1. defect chalcopyrite cadmium indium telluride (No. 82): HSE06+D3 theoretical band gap E$_{g}$ 1.73 eV [experimental value: band gap 1.27 eV (optical absorption)]
2. GaCrF$_{6}$ (No. 148): r2SCAN+U volume per atom 11.6 Å³/atom
3. Yb$_{2}$PdGe$_{6}$ (No. 38): r2SCAN total magnetic moment per atom 0.00 μ_B/atom
4. vacancy-ordered double perovskite cesium hexabromopalladate(IV): an optimally tuned hybrid (PBE-based, with a spin-orbit correction) theoretical energy difference ΔE$_{g}$ between the smallest direct and fundamental band gaps using the optimally tuned (OT) hybrid 0.11 eV
5. TeSeO$_{3}$ (No. 62): r2SCAN E$_{form}$ -0.60 eV per atom
6. CaGaN (No. 129): r2SCAN calculated density 4.32 g/cc, ΔE vs. competing phases -12 meV/atom, atomization energy per atom 4.10 eV per atom, electronic density of states at the Fermi level N(E$_{F}$) 0.14 per eV per atom [experimental value: CaGaN (phase not stated): density 4.268 g/cm³ (tetragonal, X-ray density)]
7. CoRhPd$_{2}$Sn$_{4}$ (No. 6): r2SCAN bulk modulus B 113 GPa
8. Cu$_{5}$Fe$_{3}$Cr$_{2}$S$_{10}$ (No. 1): r2SCAN calculated density 4.31 g/cc, ΔE vs. competing phases 37 meV/atom, atomization energy per atom 4.10 eV per atom
9. Ge5P4 (C2/m): r2SCAN calculated density 3.71 g/cc, ΔE vs. competing phases 33 meV/atom, atomization energy per atom 3.65 eV per atom
10. Bi$_{6}$O$_{11}$ (No. 5), no spin: r2SCAN volume per atom 15.6 Å³/atom
11. Ba$_{2}$EuSbO$_{6}$ (No. 87): PBEsol f → unoccupied band transition energy within Hubbard-I 8.1 eV
12. AgHgSI (Pmma): HSE06 theoretical band gap E$_{g}$ 2.35 eV
13. MgIn2F4 (I4/mmm): DD-r2SCANH with spin-orbit coupling difference between the lowest direct and fundamental band gaps (E$_{dir}$ − E$_{g}$) in DD-r2SCANH 0.07 eV
14. ScCoSn (No. 109), no spin: r2SCAN theoretical band gap E$_{g}$ 0.00 eV
15. hafnium monoboride (No. 166): PBE volume per atom 13.3 Å³/atom
16. LiInSiTe$_{4}$ (No. 82): r2SCAN+rVV10 calculated density 4.92 g/cc, ΔE vs. competing phases 9 meV/atom, atomization energy per atom 3.19 eV per atom
17. SiB$_{2}$P$_{2}$ (No. 160), no spin: r2SCAN theoretical band gap E$_{g}$ 0.00 eV
18. Co$_{3}$SCl$_{4}$ (No. 24): r2SCAN+U volume per atom 28.6 Å³/atom
19. Ca4Fe2Al2O11 (I4/m): r2SCAN E$_{form}$ -2.72 eV per atom
20. Au$_{2}$TcI$_{6}$ (No. 148): r2SCAN+rVV10 calculated density 7.05 g/cc, atomization energy per atom 2.65 eV per atom
21. SrLaTaO5 (C2): r2SCAN+rVV10 total magnetic moment per atom 0.00 μ_B/atom
22. Sr2Sc2B2O5(BO3)2 (P-1): r2SCAN theoretical band gap E$_{g}$ 5.02 eV
23. tantalum monoboride (No. 62): PBE E$_{form}$ -0.82 eV per atom
24. barium monoferrite (No. 40): r2SCAN+U+rVV10 maximum local magnetic moment 3.65 μ_B, saturation magnetization 0.00 T, energy of the lowest non-ferromagnetic order relative to the ferromagnetic state -321 meV per magnetic atom [experimental value: BaFe2O4 (Cmc21): ordered moment 4.58 μB (for Fe)]
25. K$_{2}$SnGe$_{2}$O$_{7}$ (No. 15): r2SCAN E$_{form}$ -1.94 eV per atom
26. aluminum phosphate (No. 63): PBE0 E$_{form}$ -2.70 eV per atom [experimental value: AlPO4 (phase not stated): formation enthalpy -1733 kJ/mol, or -2.994 eV/atom (298 K)]
27. TiTaN$_{3}$ (No. 62): r2SCAN E$_{form}$ -1.33 eV per atom
28. CaCu$_{4}$P$_{2}$ (No. 166): HSEsol total magnetic moment per atom 0.00 μ_B/atom
29. Hf$_{7}$O$_{11}$N$_{2}$ (No. 1): PBE E$_{form}$ -3.08 eV per atom
30. Ni$_{2}$GaSi$_{3}$ (No. 160): r2SCAN volume per atom 13.3 Å³/atom
31. Na$_{2}$RuIrO$_{6}$ (No. 2): r2SCAN+rVV10 maximum local magnetic moment 1.34 μ_B, saturation magnetization 0.00 T
32. K2MoCl6 (P4/mnc): r2SCAN+U+rVV10 calculated density 2.75 g/cc, ΔE vs. competing phases -47 meV/atom